rev-vdW-DF2 predicts that Sn4ZrS10 (space group P-3m1, #164) has a density of 4.292 g/cm³, a mean distance to the nearest neighbour of 2.588 Å, a lattice constant a of 3.680 Å, a lattice constant c of 29.25 Å and a mean distance from the Sn site to its 6 nearest neighbours of 2.592 Å.
r2SCAN meta-GGA gives stannite-type Cu2ZnSiTe4 a volume of 26.6 Å³ per atom.
GGA-PBEsol gives Ti4TaCrSi4 (space group P3m1, #156) a volume of 16.5 Å³ per atom.
In experiments on Sn2TiO4 (P42/mbc), the band gap is 1.5 eV (powder, surface photovoltage spectroscopy). HSE06 hybrid DFT predicts that Sn2TiO4 (space group P42/mbc, #135) has a calculated band gap of 1.97 eV.
HSE06+D3 predicts that C4H6O2Te2 (space group P-1) (remark: doubtful) has a mean electron mass of 2.95 electron masses.
Experimentally, ZrGeO4 (I41/a) has a volume of 10.41 Å³/atom (diffraction). r2SCAN meta-GGA gives ZrGeO4 (space group I41/amd, #141) a volume of 11.8 Å³ per atom.
WC predicts that InNbO4 (space group P2/c, #13) (under uniaxial strain of +1.6% in the [100] direction) has a calculated band gap of 3.04 eV.
SevenNet-l3i5+D3(BJ) (machine-learned potential) gives CSe2 (space group P42/mnm, #136) (at p = 4.5 GPa) a volume of 20.6 Å³ per atom.
optB86b-vdW gives LiAuH2S2 (space group Pm, #6) (at p = 12 GPa) a mean electron mass of 0.30 electron masses.
HSE06 hybrid DFT predicts that Bi2O2S (space group Pnnm, #58) (at p = 4.5 GPa) has a longest distance from S to its first shell of neighbours of 3.776 Å and a change in volume of -6.141 %.
Measurements on Bi2Te2S (R-3m) find a band gap of 0.22 eV (polycrystal, from the Seebeck coefficient against temperature). evGW0@r2SCAN gives tetradymite (Bi2Te2S) (space group R-3m) a calculated smallest direct gap of 0.725 eV.
r2SCAN meta-GGA predicts that Sr2MgPd4Sb3 (space group P-4m2) (+3.6% biaxial strain in the (100) plane) (remark: doubtful) has an energy relative to the unstrained cell of 25.11 meV/atom.
r2SCAN meta-GGA predicts that Ta4VPd (space group Amm2, #38) (under uniaxial strain of +2% in the [100] direction) has a lattice constant a of 3.313 Å, a lattice constant b of 4.618 Å, a lattice constant c of 13.17 Å, a density of 14.52 g/cm³, a mean distance to the nearest neighbour of 2.714 Å and a shortest distance from Ta to its first shell of neighbours of 2.651 Å.
HSE12s gives Pt2Tl3 (space group P-3m1, #164) a density of states within about 0.2 eV of the Fermi level of 0.189 states/eV per atom, a shear modulus (Hill average) of 18.97 GPa, a Young's modulus (Hill average) of 53.15 GPa, an elastic constant C11 of 99.29 GPa, an elastic constant C12 of 78.28 GPa and an elastic constant C13 of 74.50 GPa.
r2SCAN+rVV10 predicts that Mg2Hg3Te5 (space group I-4m2) has a volume of 34.3 Å³ per atom.
GGA-PBEsol gives NaH6PO6 (space group P212121, #19) (remark: without LO-TO splitting) a top optical phonon of 3546 cm⁻¹.
HSE06 hybrid DFT gives Pb2Cd2SSe3 (space group Cm, #8) (at p = 4.5 GPa) a lattice constant a of 13.46 Å, a lattice constant b of 4.071 Å, a lattice constant c of 7.054 Å, a density of 7.929 g/cm³, a mean distance to the nearest neighbour of 2.806 Å and a shortest distance from S to its first shell of neighbours of 2.727 Å.
HSE06 hybrid DFT gives Sr2CoGe (space group R3m) (+2% uniaxial strain along [0001], other dimensions held) (remark: doubtful) a mean Fermi velocity of 3.736 10⁵ m/s.
vdW-DF-C09 predicts that MgCd2Zn3Te6 (space group Cm, #8) (-1.5% isotropic strain within the (010) plane) has a calculated smallest direct gap of 1.032 eV.
Measurements on U2O2Te (I4/mmm) find a = 3.964, c = 12.564 Å (tetragonal). GGA-PBEsol predicts that U2O2Te (space group I4/mmm, #139) has a lattice constant a of 3.878 Å, a lattice constant c of 12.15 Å, a density of 11.55 g/cm³ and a mean distance to the nearest neighbour of 2.493 Å.
GGA-PBEsol gives TaNbRu3Co3 (space group P-4m2, #115) a volume of 13.0 Å³ per atom.
PET-OMat-S (machine-learned potential) gives Cd2FeHgTe4 (space group Pmm2, #25) (under uniaxial strain of +1.5% in the [010] direction) a volume of 34.6 Å³ per atom.
HSE06 hybrid DFT predicts that Sr2FeCuO4 (space group C2/m, #12) has a volume of 15.3 Å³ per atom.
PBEsol+SOC predicts that IrCuO4 (space group Cmmm) has a density of states within about 0.2 eV of the Fermi level of 0.734 states/eV per atom, a largest spin moment on one atom of 0.090 μB and a largest orbital moment on one atom, in size of 0.009 μB.
DFT-LDA predicts that Cu3Au-type PtNi3 (-1% isotropic strain within the (111) plane) has a volume of 11.2 Å³ per atom.
HSE12s gives Mn2RuC6As6 (space group P-31m, #162) (remark: not the ground state) a calculated band gap of 0.75 eV.
GGA-PBEsol gives YSiO (space group R-3m) a bulk modulus of 114 GPa.
GGA-PBEsol predicts that CsHgN3O6 (space group R3, #146) has a volume of 15.4 Å³ per atom.
HSE03 gives Re2Co2Pd2GaAl (space group P-4m2) a volume of 13.9 Å³ per atom.
PET-MAD-S 1.6+D3(BJ) (machine-learned potential) predicts that ordered In0.75Ga0.25Se (space group R3m, #160) has a bulk modulus of 30 GPa.
HSE03 predicts that Mn4AlC2As (space group P-6m2, #187) (NSP calculation) has a density of states within about 0.2 eV of the Fermi level of 0.560 states/eV per atom and an energy relative to the ferromagnetic start of 1400 meV per Mn atom.
DFT-LDA gives wurtzite AlP (space group P63mc, #186) (-2.25% isotropic strain within the (0001) plane) a hole mass (harmonic mean over directions) of 0.438 m_e, an energy relative to the unstrained cell of 13.20 meV/atom and a mean in-plane stress, positive in tension of -4.698 GPa.